Simulation summary

We ran vdW-DF on tetragonal C3 Ge4 Si1 [#121] (+3% equibiaxial strain in (100)) and found that its computed direct gap Eg,dir is 0.215 eV.

When trigonal Cl6 Li2 Te1 [#162] (+4.5% [1-100] uniaxial strain) is calculated with rev-vdW-DF2, the computed direct gap Eg,dir is 2.536 eV.

We ran PBE0 on rhombohedral phosphorus [#166] (+1.2% [0001] uniaxial strain) and found that its computed direct gap Eg,dir is 4.818 eV. In the lab, unstrained P (black phosphorus (orthorhombic), Cmce) shows a band gap of 0.33 eV (4.4 K, scanning tunneling spectroscopy).

We ran mBEEF on orthorhombic Ga3 N8 Sc5 [#65] and found that its computed direct gap Eg,dir is 1.344 eV.